Crystal & Symmetry & System & Functional & Remark & Result & observed \\
\hline
magnesium tin zinc oxide MgSn₃Zn₂O₆ & #156 & - & DFT (r2SCAN) & - & calculated band gap 1.0 eV & - \\
zircon-type ScPO4 & I41/amd & -0.5% biaxial strain in the (001) plane & rSCAN & - & calculated band gap 5.2 eV & unstrained ScPO4 (I41/amd): band gap = 7.2 eV \\
intermetallic FeNi & #166 & - & MS2 & doubtful: it includes the strain energy of another functional's geometry & energy relative to the CsCl type structure -38.57 meV/atom & - \\
PtSSe & C2/m & -2.4% biaxial strain in the (001) plane, other dimensions held & r2SCAN+rVV10 & doubtful & density of states within about 0.2 eV of the Fermi level 0.120 states/eV per atom & - \\
antifluorite Rb₂Te & #225 & - & DFT (LDA) & - & volume 47 Å³ per atom & - \\
Ir₄SiPd & #187 & - & PET-OMat-S (machine-learned potential) & - & bulk modulus 271 GPa & - \\
platinum palladium silicide PtPdSi₂ & #26 & -1% biaxial strain in the (001) plane & DFT-PBE & - & longest distance from Pt to its first shell of neighbours 2.939 Å; strain normal to the (001) plane 1.023 % & - \\
intermetallic IrCoAl₂ & #123 & +1% uniaxial strain along [110] & rSCAN & - & net magnetic moment 0.1 μB per atom & - \\
ScBi₂SbS₆ & #160 & - & PET-OMAD-S+D3(BJ) (machine-learned potential) & - & lowest optical phonon at the zone centre (negative if imaginary) 25.95 cm⁻¹ & - \\
hafnium tungsten oxide Hf₃WO₈ & #115 & - & DFT-PBEsol & - & calculated band gap 0.0 eV & - \\
defect chalcopyrite ZnIn₂Se₄ & - & +0.75% biaxial strain in the (001) plane & DFT-PBEsol & - & volume 27 Å³ per atom & unstrained ZnIn2Se4 (I-4): volume = 26.60 Å³/atom (diffraction) \\
hafnium titanium zirconium oxide HfTiZr₂O₈ & #121 & - & DFT-PBE & - & lattice constant a 5.062 Å; lattice constant c 10.51 Å; density 6.618 g/cm³; mean distance to the nearest neighbour 1.990 Å; shortest distance from O to its first shell of neighbours 1.863 Å; longest distance from O to its first shell of neighbours 2.213 Å & - \\